We ran PBE on Sr3MgNi14 (R3m) and found that its largest on-site spin moment is 0.480 μ_B.

When ScLa (P4/mmm) ((001) biaxial strain, ε = -1%) is calculated with LDA, the atomic volume is 27 Å3/atom.

When ordered TlGaS0.5Se1.5 (P3m1) is calculated with LDA (remark: doubtful: it includes the strain energy of another functional's geometry), the formation energy per atom is -0.3 eV per atom.

When LiInO (P4/mmm) is calculated with PBEsol, the mass density is 5.767 g/cc, the average nearest-neighbour interatomic distance is 2.149 Å, the lattice parameter along the a axis is 2.983 Å, the c is 4.458 Å and the mean Li-site bond distance (CN = 2) is 2.109 Å.

When Ta2HfV2C5 (Immm) (ε_biax = +1.6% in the (010) plane, all other strains zero) is calculated with PBE (remark: doubtful: the k-mesh, or the interpolation on it, may be too coarse), the density of states N(E) averaged over approximately E_F ± 0.2 eV is 0.390 states/eV per atom.

When ordered Mg0.5Zn0.5In2O4 (F-43m) is calculated with SevenNet-l3i5 (machine-learned potential), the shear modulus (VRH average) is 55.88 GPa, the VRH Young's modulus is 147.6 GPa, the elastic constant C11 is 194.3 GPa, the elastic constant C12 is 108.3 GPa, the elastic constant C44 is 66.56 GPa and the Poisson's ratio (Voigt–Reuss–Hill average) is 0.320.

In experiments on unstrained Ni3V (I4/mmm), the volume is 11.14 Å³/atom (diffraction). When D022 Ni3V (+0.5% axial strain in the [001] direction) is calculated with PET-OMat-S (machine-learned potential), the atomic volume is 11 Å3/atom.

When Al3Mn6TaAs3 (P-6m2) is calculated with LDA (remark: doubtful: it includes the strain energy of another functional's geometry), the formation energy per atom is -0.2 eV per atom.